Calculated properties

crystal  symmetry  system  lab value  functional  remark  result
monoclinic Ti4PdCo  P2/m  -  -  DFT-PBEsol  doubtful: it relaxed to a cell whose proportions differ from the given one's by over 8%  volume per atom 14.7 Å^3/atom
tetragonal MoPt2Ag  P4/mmm  -  -  DFT-PBEsol  -  lowest zone-center optical phonon frequency (negative if imaginary) 92.56 1/cm
orthorhombic CaAu2  Imma  neutral H interstitial defect, 24-atom host supercell, Ca-rich regime  -  BEEF-vdW  doubtful: it includes the strain energy of another functional's geometry  formation energy 0.68 eV
RhTeBr  -  sheet  -  HISS  -  CBM depth below vacuum 5.06 eV
orthorhombic W2MoCo3  Pmm2  (110)-oriented surface, 6.4 Å thick  -  DFT (r2SCAN)  -  workfunction 4.90 eV
orthorhombic Ir4CuAl2Ga  Fmm2  -  -  DFT (r2SCAN)  -  crystal density 14.86 g/cm³; average nearest-neighbor distance 2.570 Å; average distance between Ga and its 8 nearest neighbours 2.588 Å; average distance between Al and its 8 nearest neighbours 2.589 Å
alpha-Rb2Te  Pnma  (001) surface, 10.9 Å film  bulk Rb2Te (phase not stated): band gap 3.3 eV  hybrid DFT (HSE06)  -  calculated band-gap energy 2.30 eV
tetragonal Mg5AgSn4  P4/mmm  -  -  PET-OMAD-S (machine-learned potential)  -  single-crystal elastic constant C44 10.47 GPa; Poisson's ratio from the Hill-averaged bulk and shear moduli 0.390; polycrystalline longitudinal sound velocity 3.509 km s⁻¹; isotropic aggregate VS 1.488 km s⁻¹; Debye temperature (elastic) 178.8 K
rhombohedral CoPt3  R-3m  -  CoPt3 (Pm-3m): volume 14.06 Å³/atom (diffraction)  MACE-MPA-0 (machine-learned potential)  -  volume per atom 14.8 Å^3/atom
rhombohedral Sr2Pd6BSi  R-3m  Ba-for-Sr substitution, 1 in every 8 substituted  -  DFT-PBEsol  -  energy of substitution 0.32 eV
tetragonal Sc5PtAu4  P4/mmm  (101)-oriented surface, 9.9 Å thick  -  HSE03  -  calculated band-gap energy 0.00 eV
tetragonal In4Ga2P3As3  P-4m2  neutral As on the In site (site 1 of 2), 24-atom simulation cell, with respect to the elemental phases  -  DFT-PBEsol  -  formation energy 1.70 eV